Task: estimate the r2SCAN result for tetragonal BaLaCuO4 [#107] (+3% equibiaxial strain in (001), other strain components zero).
Answer: mean distance to the nearest neighbour 2.182 Å and shortest distance from Cu to its first shell of neighbours 1.972 Å

Q: What does HSE06 give for hexagonal CrIr5 [#189]?
A: The lowest optical phonon at the zone centre (negative if imaginary) is 112.2 cm⁻¹.

Q: What does PBEsol give for Ti2Sn [P63/mmc] (at 4 GPa)?
A: The calculated band gap is 0.0 eV.

Q: What does PET-OMAD-S+D3(BJ) (machine-learned potential) give for trigonal Mg2Al2Te4Se [#164] (remark: without LO-TO splitting)?
A: The highest zone-center phonon frequency is 417 cm-1.

Q: What does LDA give for trigonal Ca2SeH2 [#164]?
A: The lowest optical phonon at the zone centre (negative if imaginary) is 158.2 cm⁻¹.

Task: estimate the SG4 result for cubic MgYScIn [#216].
Answer: volume 24 Å³/atom

Q: What does PBEsol+SOC give for orthorhombic CrAg5 [#65]?
A: The density of states within about 0.2 eV of the Fermi level is 0.358 states/eV per atom, the largest spin moment on one atom is 3.720 μB and the largest orbital moment on one atom, in size is 0.028 μB.

Q: What does rVV10 give for orthorhombic germyl chloride [#36] (under an applied pressure of 4 GPa)?
A: The calculated band gap is 4.1 eV.

Task: estimate the r2SCAN result for Bi2GeO5 [Cmc21].
Answer: mean electronic relative permittivity 4.835 and long-wavelength refractive index (mean over directions) 2.199

Q: What does PBEsol give for trigonal CsScCdF6 [#149]?
A: The volume is 20 Å³/atom.

Q: What does SCAN+rVV10 give for MoSi2C3 [Imm2]?
A: The formation energy is 0.2 eV/atom.

Task: estimate the rev-vdW-DF2 result for orthorhombic HfTiC2 [#59].
Answer: volume 11 Å³/atom

Q: What does HSE06 give for tetragonal KRb3Sr4Bi4 [#107] (+3.6% equibiaxial strain in (001), other strain components zero)?
A: The mean distance to the nearest neighbour is 3.531 Å, the shortest distance from Sr to its first shell of neighbours is 3.417 Å and the longest distance from Sr to its first shell of neighbours is 3.440 Å.

Task: estimate the optPBE-vdW result for cubic Sr6SnSiO2 [#225].
Answer: shear modulus (Hill average) 38.13 GPa, Young's modulus (Hill average) 90.26 GPa, highest zone-centre vibration of the computed cell 336.6 cm⁻¹, Poisson's ratio (Hill average) 0.184, longitudinal speed of sound in a polycrystal 4.751 km/s and transverse speed of sound in a polycrystal 2.957 km/s

Q: What does DD-PBE0 give for monoclinic trilithium tantalate [#12] (-3% biaxial strain parallel to (001))?
A: The calculated smallest direct gap is 4.456 eV.
In the lab, unstrained Li3TaO4 (alloy, Fm-3m) shows a smallest direct gap of 4.95 eV (diffuse reflectance).

Task: estimate the PET-OMat-S (machine-learned potential) result for monoclinic Cu4SnPbTe6 [#8].
Answer: formation energy -0.1 eV/atom

Q: What does LDA give for rhombohedral CaCd2ZnSe4 [#160]?
A: The hole mass (harmonic mean over directions) is 0.420 m_e.

Task: estimate the r2SCAN+D3(BJ)-ATM result for In2TeS [R3m].
Answer: volume 26 Å³/atom

Task: estimate the MACE-MPA-0 (machine-learned potential) result for rhombohedral Y2In2GaN5 [#166].
Answer: bulk modulus 152 GPa

Task: estimate the vdW-DF-C09 result for tetragonal NaSr2SbO [#123] (remark: without LO-TO splitting).
Answer: highest zone-center phonon frequency 326 cm-1

Task: estimate the MS0 result for tetragonal Rh3Cu [#123] (same cell size and shape as Ag3Cu) (remark: doubtful).
Answer: mean Fermi velocity 3.590 10⁵ m/s

Q: What does OFR2 give for rock-salt HfC [Fm-3m] (+1.5% uniaxial strain along [110])?
A: The volume is 12 Å³/atom.

Q: What does HSE06 give for tetragonal Mo2AlSb3 [#115] (same cell size and shape as Nb2AlSb3)?
A: The calculated band gap is 0.0 eV.

Task: estimate the CAM-B3LYP result for monoclinic Cd5ZnSe3STe2 [#8].
Answer: volume 29 Å³/atom